First-principles data

We ran PBEsol+SOC on CoPt3 (I4/mmm) and found that its net magnetization is 0.64 μB per atom. In experiments on Co0.25Pt0.75 (Pm-3m), the saturation moment per atom is 0.61 μB.
We ran WC on rhombohedral GdOH (R-3m) (biaxially strained by +3% in the (0001) plane) and found that its net magnetization is 2.33 μB per atom.
When rhombohedral Ni (R-3m) is calculated with PBEsol, the net magnetization is 0.64 μB per atom. Experimentally, Ni (fcc, Fm-3m) has a saturation moment per atom of 0.6 μB.
When orthorhombic CrAg2 (Cmcm) (with the lattice vectors of CrPt2) is calculated with SOGGA, the net magnetization is 1.29 μB per atom.
We ran vdW-DF-C09 on paramontroseite VO2 (biaxially strained by -2.4% in the (010) plane) and found that its net magnetization is 0.33 μB per atom.
We ran HSE06 on tetragonal Ce2Ir3PdSi4 (P-4m2) (at a pressure of 7.5 GPa) and found that its net magnetization is 0.19 μB per atom.
We ran r2SCAN on cubic CrIr3 (Pm-3m) (+0.75% shear deformation between [110] and [001]) and found that its net magnetization is 0.33 μB per atom.
When Lu2TiNbO7 (Cmcm) is calculated with mBJ, the net magnetization is 0.09 μB per atom.
We ran HSE12 on monoclinic VSnPtSe6 (Cm) (antiferromagnetic order between adjacent (010) planes) and found that its net magnetization is 0.00 μB per atom.
When CaSc2FeO6 (R-3) is calculated with WC, the net magnetization is 0.20 μB per atom.
When CrPdP (P-62m) (spins parallel) is calculated with LDA, the net magnetization is 0.94 μB per atom.
We ran r2SCAN on Ti3Cr2C2N3 (I4mm) and found that its net magnetization is 0.51 μB per atom.